DFT results

Hf2TiCN2 in I4/mmm, neutral N vacancy, 30-atom cell, from the pure elements by PBE (remark: doubtful) → formation energy 3.2 eV
InGaAl2N4 in #156, (11-20) face, t_film = 4.9 Å by LDA (remark: doubtful: it includes the strain energy of another functional's geometry) → surface energy per unit area 2.0 J m-2
Mg2Cd6S3Se5 in #8 by PBE → theoretical VBM–CBM gap 0.9 eV
Cu3Au-type Cu3Pt by MACE-MPA-0 (machine-learned potential) → bulk modulus B0 154 GPa
cubic BAs, V_B (q = 0), simulation box of 32 atoms by PBE (remark: doubtful: the moment doesn't fit the electron count, so bands are partly filled on this k-mesh) → cell spin magnetic moment 1.667 μ_B, highest spin magnetic moment among all atomic sites 0.087 μ_B
Cu2O in Pn-3m by HSE06 → theoretical widest gap in the density of states around EF 2.125 eV, theoretical gap between the highest occupied and lowest unoccupied levels 2.125 eV [lab value: band gap = 2.06 eV (cuprite)]
wurtzite GaP, (11-20) face, t_film = 7.7 Å by HSE06@PBE → theoretical minimum vertical band gap 2.580 eV [lab value: GaP (P63mc): band gap = 2.19 eV (nanostructure, film, 10 K, photoluminescence excitation)]
GeSi2 in P-1 by PBE → a 3.939 angstrom, length of lattice vector b 6.812 angstrom, unit cell dimension c 10.40 angstrom
yuanjiangite (AuSn) by LDA → ΔEf -0.2 eV atom⁻¹ [lab value: formation enthalpy = -30.5 kJ/mol (hexagonal, 298 K)]
TlAlSSe in #160 by PBEsol → a 3.653 angstrom, unit cell dimension c 22.57 angstrom, ρ 6.540 g/cm3, nearest-neighbor distance averaged over all atoms 2.667 angstrom, closest atom–atom distance 2.459 angstrom
delta-MoN in #186, W_Mo (site 2 of 2), 1 out of 16 by r2SCAN → a 5.733 angstrom, unit cell dimension c 5.648 angstrom, mean distance between the dopant and its 6 nearest neighbours 2.158 angstrom, volume change per atom 0.045 %
Ga5PAs2Sb2 in #160 by PBEsol → a 4.102 angstrom, unit cell dimension c 50.28 angstrom, ρ 5.255 g/cm3, nearest-neighbor distance averaged over all atoms 2.464 angstrom, closest atom–atom distance 2.348 angstrom
hcp Pd in P63/mmc, (10-10) surface, 9.4 Å film by PBEsol (remark: doubtful: the cells may differ in a second way, such as a distortion that only some of them made, so their differences needn't come from the stated change) → nearest-neighbor distance averaged over all atoms 2.659 angstrom, slab thickness between the outermost nuclei 6.965 angstrom, closest atom–atom distance 2.659 angstrom
CoPdSi2 in #4, (001) face, t_film = 4.6 Å by revPBE → average DOS within approximately ±0.2 eV of the Fermi level 0.522 states/eV per atom
r-BN, nanosheet, 3 monolayers by LDA (remark: doubtful) → VBM depth below vacuum 6.0 eV
TaCr2 in #194, (10-10) face, t_film = 4.2 Å by r2SCAN (remark: doubtful) → average DOS within approximately ±0.2 eV of the Fermi level 1.459 states/eV per atom